DFT results

* Cd3S2Se (P3m1, #156), Se-site Cl (site 2 of 2), dopant: Cl, 25%: PBEsol lattice parameter a 4.184 Å, c 20.73 Å, ⟨dNN⟩ (dopant site, 4-fold coordination) 2.754 Å, volume change per atom 1.089 %
* Mn2RuPtP2 (Pmn2_1, #31), Mn-site Co (3-fold site), dopant: Co, 12.5%: PBEsol lattice parameter a 3.621 Å, b-axis length 6.064 Å, c 7.109 Å, ⟨dNN⟩ (dopant site, 3-fold coordination) 2.323 Å, volume change per atom -0.490 %
* RhNi5Al6 (P4/mmm, #123), Al-site Si (site 1 of 3), dopant: Si, 8.33%: PBEsol lattice parameter a 2.878 Å, c 17.24 Å, ⟨dNN⟩ (dopant site, 8-fold coordination) 2.435 Å, volume change per atom -0.735 %
* GaAlN2 (P3m1), Zn substituting for Al (site 2 of 3), 8.33% Zn: r2SCAN lattice parameter a 3.138 Å, c 15.43 Å, ⟨dNN⟩ (dopant site, 4-fold coordination) 2.022 Å, volume change per atom 0.576 %
* TiPt3 (Cmmm, #65), Ti-site Zr, doped with 12.5% zirconium and biaxially strained by -0.5% in the (110) plane: PBEsol lattice parameter a 5.485 Å, b-axis length 5.570 Å, c 3.879 Å, ⟨dNN⟩ (dopant site, 12-fold coordination) 2.791 Å, volume change per atom 0.627 %
* theta-aluminium oxide: LDA lattice parameter a 11.71 Å, b-axis length 2.900 Å, c 5.600 Å; vs expt.: a = 11.795, b = 2.91, c = 5.621 Å (powder, diffraction structure refinement, on the paper's own axes)
* GeSi3 (P-3m1), Sn substituting for Ge, 1 in 8: r2SCAN lattice parameter a 3.889 Å, c 12.84 Å, ⟨dNN⟩ (dopant site, 4-fold coordination) 2.517 Å, volume change per atom 1.592 %
* niobium(III) nitride (I4_1md, #109): PBE lattice parameter a 2.912 Å, c 10.34 Å
* ordered CdS0.4Se0.2Te0.4 (Cm, #8), S-site P (site 2 of 2), on 1 of 6 sublattice sites: r2SCAN lattice parameter a 7.528 Å, b-axis length 4.349 Å, c 18.34 Å, ⟨dNN⟩ (dopant site, 4-fold coordination) 2.505 Å, volume change per atom -0.335 %
* δ-tungsten mononitride: PBE lattice parameter a 2.869 Å, c 2.902 Å; vs expt.: a = 2.893, c = 2.826 Å (hexagonal, WC type (Bh), possibly oxygen-containing)
* K2CuAs (Cmcm, #63): PBE lattice parameter a 10.15 Å, b-axis length 7.622 Å, c 5.960 Å, ρ_calc 3.121 g cm⁻³, average nearest-neighbor distance ⟨dNN⟩ 2.892 Å, minimum atomic pair distance r_min 2.357 Å
* tolbachite (copper dichloride): r2SCAN+D3(BJ) lattice parameter a 6.778 Å, b-axis length 3.300 Å, c 6.525 Å, ρ_calc 3.484 g cm⁻³, average nearest-neighbor distance ⟨dNN⟩ 2.277 Å, β (conventional cell) 118.6 deg; vs expt.: a = 6.904, b = 3.3, c = 6.824 Å (298 K, powder X-ray diffraction, on the paper's own axes), density = 3.4 g/cm³ (monoclinic, 298 K)